Computed values

We ran r2SCAN on a Ni-on-Pt substitution (Ni(Pt)) in Nb2Mn3Pt (P6_3/mmc, #194) (sublattice concentration 1/6) and found that its ΔE_sub is 0.79 eV.

When O substituting for C (next to 4 Hf and 2 Zr) in Hf2Zr3C5 (C2/m) (1 in 15) is calculated with r2SCAN, the lattice parameter along the a axis is 10.98 Å, the lattice parameter b is 3.309 Å, the c is 8.102 Å, the doped-site bond distance d_avg, averaged over the 6 nearest neighbours is 2.391 Å and the volume change per atom is -0.257 %.

When ordered SrMg0.5Zn0.5 (110) (P4/mmm, #123) (5.5 Å slab) is calculated with r2SCAN, the surface energy is 0.50 J/m2.

When a neutral Ba-on-Al antisite (Ba(Al)) in BaMnAl3 (Pm-3m, #221) (40-atom simulation cell, with respect to the elemental phases) is calculated with PBEsol (remark: doubtful), the defect formation enthalpy ΔHf is 2.11 eV.

We ran PBEsol on Li4Si2Se3S3 (P1, #1) and found that its static relative permittivity is 7.7.

We ran HSE06 on Co2Pt2Cu (110) (Imm2, #44) (6.4 Å slab) (remark: doubtful: the run may have ended in a false, metastable or unconverged electronic or spin state) and found that its DOS within ~0.2 eV of EF is 0.268 states/eV per atom, its spin polarisation near the Fermi level is -9.06 % and its largest local magnetic moment (spin contribution) is 2.421 μ_B.

When MgHg2SSe2 (100) (Cmc2_1, #36) (12.7 Å slab) is calculated with HSE12, the calculated smallest valence-to-conduction band gap at the same k-point is 2.287 eV.

When a nanosheet of Mg2Al2S2Se3 (P-3m1, #164) (thickness 1 layer) is calculated with r2SCAN+D3(BJ), the cleaving energy is 0.26 J/m2.

When a Mo-on-Al substitution (Mo(Al)) in delafossite AgAlO2 (R-3m, #166) (sublattice concentration 1/7) is calculated with TASK, the M_tot per cell is 3 μ_B and the largest local magnetic moment (spin contribution) is 2.508 μ_B.

When the (001) surface of AuBiTe (P213) (3.4 Å film) is calculated with HSE06, the calculated smallest valence-to-conduction band gap at the same k-point is 1.290 eV.

When bct Sn (001) (I4/mmm, #139) (16.9 Å slab) is calculated with WC, the vacuum work function is 4.03 eV. Experimentally, Sn (I41/amd) has a work function of 4.43 eV (contact potential difference).

When a Fe-on-Ru substitution (Fe(Ru)) in Ru3Ir (P6_3/mmc, #194) (sublattice concentration 1/18) is calculated with GAM (remark: doubtful: it includes the strain energy of another functional's geometry), the ΔE_sub is 0.32 eV.

When Co5Al (P-62m) is calculated with r2SCAN (remark: doubtful), the ΔHf is -0.10 eV atom⁻¹.

When RhCo2 (101) (P4/nmm, #129) (10.0 Å slab) is calculated with optPBE-vdW, the DOS within ~0.2 eV of EF is 1.442 states/eV per atom, the spin polarisation near the Fermi level is -33.17 % and the largest local magnetic moment (spin contribution) is 1.811 μ_B.

When a Co-on-Pt substitution (Co(Pt)) (site 1 of 4) in Pt2Ag (P3, #143) (sublattice concentration 1/24) is calculated with r2SCAN, the lattice parameter along the a axis is 5.589 Å, the c is 6.963 Å, the doped-site bond distance d_avg, averaged over the 12 nearest neighbours is 2.768 Å and the volume change per atom is -0.530 %.

When UWC2 (001) (Pnma, #62) (11.0 Å slab) is calculated with HSE06, the vacuum work function is 5.01 eV.

When Pd3Cu (0001) (P6_3/mmc, #194) (8.9 Å slab) is calculated with BEEF-vdW, the DOS within ~0.2 eV of EF is 1.312 states/eV per atom.

We ran HSE06 on HfTi2Al2 (100) (P4/mbm, #127) (14.7 Å slab) and found that its calculated bandgap energy is 0.00 eV.

When Zr3Zn2O (001) (P4_132, #213) (5.4 Å slab) is calculated with MACE-MPA-0 (machine-learned potential), the surface energy is 1.65 J/m2.

We ran HISS on a neutral interstitial C atom (C(i)) in NiCu11Sn4 (Pmm2, #25) (32 atoms per supercell) and found that its DOS within ~0.4 eV of EF is 0.190 states/eV per atom.

When Pb6S5Te (100) (C2/m, #12) (10.4 Å slab) is calculated with AM05, the ionization energy is 3.95 eV.

When ordered Ba0.75Sr0.25 (100) (C2/m, #12) (6.1 Å slab) is calculated with r2SCAN+D3(BJ)+SOC (remark: doubtful: it includes the strain energy of another functional's geometry), the surface energy is 0.34 J/m2.

We ran PBEsol on NbNi4Al5 (101) (P4/mmm, #123) (8.4 Å slab) and found that its DOS within ~0.2 eV of EF is 0.593 states/eV per atom.

When an Al-on-Mn substitution (Al(Mn)) in B2 NiMn (sublattice concentration 1/16) is calculated with r2SCAN+rVV10, the DOS within ~0.4 eV of EF is 0.492 states/eV per atom, the spin polarisation near the Fermi level is -38.19 %, the M_tot per cell is 72.21 μ_B and the largest local magnetic moment (spin contribution) is 3.870 μ_B.

When Sc4Ag2ZnGa (11-20) (R-3m, #166) (9.5 Å slab) is calculated with HISS (remark: doubtful: it includes the strain energy of another functional's geometry), the surface energy is 1.38 J/m2.

When Rb2CaZn2Se2S2 (Cm) is calculated with HSE06, the V/N is 27.1 Å³ per atom.

We ran r2SCAN on the (100) surface of PbCdSnTe3 (Imm2) (8.8 Å film) and found that its average nearest-neighbor distance is 2.886 Å, its film thickness measured between the outermost atomic centers is 7.333 Å and its minimum interatomic distance is 2.780 Å.

When a Mn-on-Bi substitution (Mn(Bi)) in La2BiSbTe2 (P-4m2, #115) (sublattice concentration 1/4) is calculated with HSE12 (remark: doubtful), the M_tot per cell is 6 μ_B.

We ran r2SCAN on Cu3GeO4 (110) (Pmn2_1, #31) (8.3 Å slab) and found that its spin polarisation near the Fermi level is -99.83 % and its largest local magnetic moment (spin contribution) is 0.456 μ_B.

We ran r2SCAN on a neutral Se monovacancy (V(Se)) in MgCd3SeTe3 (R3m, #160) (32 atoms per supercell) and found that its average outward relaxation of the first-neighbor shell around the defect is -0.130 Å and its largest host-atom relaxation distance is 1.074 Å.

When rock-salt InAs (Fm-3m) is calculated with HSE06, the V/N is 22.7 Å³ per atom. As measured, InAs (F-43m) has a volume of 27.79 Å³/atom (diffraction).

When a neutral Sn-on-Mg antisite (next to 12 Mg) in Mg14YSn (P-6m2) (32-atom cell, from the pure elements) is calculated with HSE06 (remark: doubtful: it includes the strain energy of another functional's geometry), the defect formation enthalpy ΔHf is -0.24 eV.